DFT results

Compound; Symmetry; System; Functional; Remark; Result; measured
Rb2Ag3BH4; P3; -; r2SCAN+rVV10, for the best-conducting or the mean polarisation; -; "photon energy at which transitions between bands give an ε2 of 1 for the best-conducting or the mean polarisation 0.45 eV; energy of the lowest plasmon for the best-conducting or the mean polarisation 2.98 eV"; -
orthorhombic Naples yellow; Ima2, No. 46; -; r²SCAN; -; volume 14.1 Å³ per atom; volume 13.93 Å³/atom (diffraction)
rhombohedral In2ZrBr6; R-3, No. 148; -; r2SCAN+rVV10; -; energy of formation -1.24 eV per atom; -
KZnSb; P63/mmc; -; r2SCAN+rVV10; -; volume 30.4 Å³ per atom; volume 31.24 Å³/atom (diffraction)
orthorhombic LiPd3H2; Pmm2, No. 25; -; r²SCAN; -; net moment 0.00 μB per atom; -
hexagonal Rb2C3O3; P-62m, No. 189; -; r²SCAN; without LO-TO splitting; top optical phonon 1826 cm⁻¹; -
hexagonal LaRh3Ga2; P6/mmm, No. 191; -; r2SCAN+rVV10; -; net moment 0.00 μB per atom; -
hexagonal YPd2In; P6_3/mmc, No. 194; -; r²SCAN; -; energy of formation -0.88 eV per atom; -
cubic Li6Co7Al16; Fm-3m, No. 225; wavelength: 633, thickness: 10; PBEsol; -; redness a* less yellowness b* 7; -
cubic diplatinum silicide (Pt2Si); Fm-3m, No. 225; -; r²SCAN; -; volume 15.4 Å³ per atom; Pt2Si (I4/mmm): volume 15.49 Å³/atom (diffraction)
hexagonal Ra2SrBr6; P-62m, No. 189; -; r2SCAN+rVV10; -; "lowest optical vibration 46 cm⁻¹; top vibration frequency 160 cm⁻¹"; -
orthorhombic Tl2GeCl4; Aea2, No. 41; -; DD-r2SCANH with spin-orbit coupling; -; calculated band gap 4.37 eV; -
La2NF; R-3m; -; PBEsol; -; rise of the phonon-limited resistivity with temperature at 300 K 0.37 % per K; -
hexagonal RaPtSb; P-6m2, No. 187; -; PBEsol; -; volume 30.3 Å³ per atom; -
monoclinic TlCo2SbO6; C2/m, No. 12; temperature: 300; Boltzmann equation in PET-MAD, on a structure that the potential relaxed and DFT didn't; -; "mean lattice thermal conductivity at 300 K by the Boltzmann equation in a learned potential 11.24 W/(m K); lattice thermal conductivity in its best direction at 300 K by the Boltzmann equation in a learned potential 17.61 W/(m K); lattice thermal conductivity in its worst direction at 300 K by the Boltzmann equation in a learned potential 0.56 W/(m K); ratio of the best direction's lattice thermal conductivity to the worst's at 300 K by the Boltzmann equation in a learned potential 31.61; mean lattice thermal conductivity with one isotope of each element at 300 K by the Boltzmann equation in a learned potential 11.32 W/(m K); mean width of the phonons, as a share of their frequency, at 300 K by the Boltzmann equation in a learned potential 1.9 %"; -
rhombohedral RbBiO2; R-3m, No. 166; -; r²SCAN; without LO-TO splitting; top optical phonon 396 cm⁻¹; -
hexagonal NaNbSe2; P6_3/mmc, No. 194; -; PET-OMAD, quasi-harmonic to first order (on a structure that the potential relaxed and DFT didn't); -; "mean linear thermal expansion at 300 K by a learned potential 13.3 10⁻⁶/K; mean Grüneisen parameter at 300 K by a learned potential 1.29; thermal expansion along a at 300 K by a learned potential 7.4 10⁻⁶/K; thermal expansion along b at 300 K by a learned potential 7.4 10⁻⁶/K; thermal expansion along c at 300 K by a learned potential 25.1 10⁻⁶/K"; -
hexagonal TbNiAl; P-62m, No. 189; -; r²SCAN; 4f moments left out; net moment 0.00 μB per atom; -
tetragonal LiOs2Si2; I4/mmm, No. 139; -; r²SCAN; -; energy of formation -0.24 eV per atom; -
triclinic Y9Ru2Cu4; P-1, No. 2; -; r²SCAN; -; net moment 0.00 μB per atom; -
triclinic NbI5Cl6; P-1, No. 2; -; r2SCAN+rVV10; -; "density 3.73 g/cm³; energy above competing phases 25 meV/atom; cohesive energy 2.64 eV/atom"; -
cristobalite-type boron phosphate; I-4, No. 82; -; r2SCAN+rVV10; without LO-TO splitting; top optical phonon 1121 cm⁻¹; -
Ra2IBrF2; P4/nmm; -; r²SCAN; -; volume 29.6 Å³ per atom; -
Na4CO4; I-42m; -; HSE06; -; net moment 0.00 μB per atom; -